At the r2SCAN meta-GGA level, SnGeSi4 (space group P3m1, no. 156) shows a V/N of 22.8 Å3/atom.

According to DFT-LDA, CdI2 (space group P42/nmc) has a V/N of 38.5 Å3/atom. Experimentally, CdI2 (P3m1) has a volume of 35.47 Å³/atom (diffraction).